PBE run on Ba2ZrTiO6 (P4/mmm), +2% biaxial strain in the (110) plane finished: cell parameter a = 4.170 Å, lattice constant c = 8.400 Å, density ρ = 5.798 g cm⁻³, mean nearest-neighbour (NN) spacing = 2.220 Å, minimum first-shell distance around Zr = 2.085 Å, longest center-to-vertex distance in the Zr coordination polyhedron = 2.202 Å
PET-OMAD-S (machine-learned potential) run on Cd5Pb3Te8 (Cm) finished: bulk modulus K = 23 GPa
HSE06@PBE run on In2Ga3P2As3 (Cm), +1% biaxial strain in the (010) plane finished: calculated direct band gap = 1.030 eV
WC run on Sc3Ga2AlN6 (P3m1), +3% biaxial strain in the (0001) plane finished: CBM effective mass = 0.25 m0
PBEsol run on KTiSe2 (R3m), -4.5% biaxial strain in the (0001) plane, other dimensions held finished: average DOS within approximately ±0.2 eV of the Fermi level = 0.592 states/eV per atom, average Fermi velocity = 3.227 10⁵ m/s, largest on-site spin moment = 0.000 μ_B, strain energy Es = 28.65 meV per atom, ⟨σ∥⟩ (tension positive) = -5.037 GPa
PBE run on Bi2CdS4 (I-42d), at 8 GPa finished: volume = 20 Å^3/atom
PBE run on ordered In0.75Ga0.25As (Amm2) finished: volume = 28 Å^3/atom
PBE+D3(BJ) run on Sn2GeSiO8 (Cmm2), -1.5% uniaxial strain along [001] finished: volume = 11 Å^3/atom
HSE06 run on In3Al2P3As2 (Imm2) finished: calculated direct band gap = 1.846 eV
optB88-vdW run on VAsI (P-6m2) finished: magnetization M = 0.7 μ_B/atom
LDA run on W2Mo2STe7, ultrathin sheet (remark: doubtful) finished: electron work function = 4.7 eV
LDA run on Zn6SnPbO2 (Fm-3m) finished: average DOS within approximately ±0.2 eV of the Fermi level = 0.393 states/eV per atom
PBE run on defect chalcopyrite CdGa2Te4 finished: cell parameter a = 6.250 Å, lattice constant c = 11.99 Å, density ρ = 5.405 g cm⁻³, mean nearest-neighbour (NN) spacing = 2.700 Å, minimum first-shell distance around Cd = 2.867 Å, longest center-to-vertex distance in the Cd coordination polyhedron = 2.867 Å [measured: a = 6.093, c = 11.81 Å (thiogallate), density 5.77 g/cm³ (defect chalcopyrite)]
MACE-MPA-0 (machine-learned potential) run on TiPbCSn (Pmm2) finished: minimum optical phonon frequency ω_min at the Γ point (imaginary modes negative) = 37.82 1/cm
r2SCAN run on Rb2AgSbCl6 (Fm-3m), +2.4% biaxial strain in the (111) plane finished: harmonic mean of the directional hole effective masses = 0.403 m0, strain energy Es = 3.268 meV per atom, ⟨σ∥⟩ (tension positive) = 0.787 GPa
PBEsol run on CdMg2SeTe2 (P3m1) finished: stiffness matrix element C13 = 28.01 GPa, stiffness matrix element C33 = 64.92 GPa, stiffness matrix element C44 = 11.83 GPa, Poisson's ratio νH in the Hill approximation = 0.351, speed of sound (longitudinal, polycrystalline) = 3.655 km/s, aggregate shear-wave velocity VS = 1.751 km/s
HSE06@PBE run on ordered Ge0.5Si0.5O2 (P2) finished: calculated direct band gap = 6.276 eV
rVV10 run on PdPt3Ge4 (Pm), +2.25% biaxial strain in the (010) plane finished: calculated band gap = 0.0 eV
HSE06@PBE run on SnPbSi2O8 (Imm2) finished: calculated band gap = 3.1 eV
PBE run on TaW (Pm-3m) finished: average DOS within approximately ±0.4 eV of the Fermi level = 0.718 states/eV per atom, ΔE vs. Cmmm order = -34.65 meV per atom
PBEsol+D3(BJ) run on trigonal Te (P3121), +1.5% biaxial strain in the (11-20) plane (remark: without LO-TO splitting) finished: top zone-centre optical mode = 127 1/cm [measured: unstrained Te (trigonal, P3121): highest zone-centre phonon 140 cm⁻¹ (300 K, Raman scattering)]
PBEsol run on YSc4AlN6 (P4mm), -1% biaxial strain in the (001) plane (remark: doubtful: the average over energy may be far from the value at the Fermi level itself, and can even change the other way) finished: average DOS within approximately ±0.4 eV of the Fermi level = 0.036 states/eV per atom
vdW-DF-C09 run on HfMoNbN3 (Imm2) finished: E_form = -1.5 eV/atom
MACE-MPA-0+D3(BJ) (machine-learned potential) run on NaLaHf2O6 (P4/mmm) finished: bulk modulus K = 179 GPa
r2SCAN run on Sr2PbSnO6 (I4/m) finished: E_form = -2.2 eV/atom
SevenNet-l3i5 (machine-learned potential) run on ZrCo6Ge3Si3 (P-6m2) finished: minimum optical phonon frequency ω_min at the Γ point (imaginary modes negative) = -37.08 1/cm
PBEsol run on Zr2NbRu3Si3 (Amm2), -3% uniaxial strain along [010] finished: average DOS within approximately ±0.2 eV of the Fermi level = 0.588 states/eV per atom, strain energy Es = 10.81 meV per atom, uniaxial stress (tension positive) = -7.664 GPa
PET-OMAD-S (machine-learned potential) run on LiCuB2C2 (Imm2) finished: E_form = -0.1 eV/atom
PBE run on corundum-type Ti2O3, +1.5% uniaxial strain along [0001] (remark: doubtful) finished: average DOS within approximately ±0.2 eV of the Fermi level = 0.470 states/eV per atom
PBEsol run on Pb2SbVO6 (Amm2) finished: average DOS within approximately ±0.2 eV of the Fermi level = 0.294 states/eV per atom, spin polarization near the Fermi level = 83.19 %
PBE+D3(BJ) run on ordered Hf0.5Zr0.5O2 (P-3m1) finished: calculated direct band gap = 4.425 eV
Stillinger-Weber (force field) run on ordered Zn0.5Hg0.5Te (R3m), +1% biaxial strain in the (0001) plane finished: strain energy Es = 1.631 meV per atom, ⟨σ∥⟩ (tension positive) = 0.845 GPa